{"compound": "rock-salt NaBr", "space_group": "Fm-3m", "system": "at 6 GPa", "method": "HSE06@PBE", "calculated band gap [eV]": 6.03, "experiment": "NaBr (Fm-3m) at ambient pressure: band gap = 7.1 eV"}
{"compound": "wurtzite zinc monoxide", "space_group": "P6_3mc, hexagonal", "system": "at p = 12 GPa", "method": "GGA-PBEsol", "calculated band gap [eV]": 0.82, "experiment": "ZnO (P63mc) at ambient pressure: band gap = 3.2 eV (bulk)"}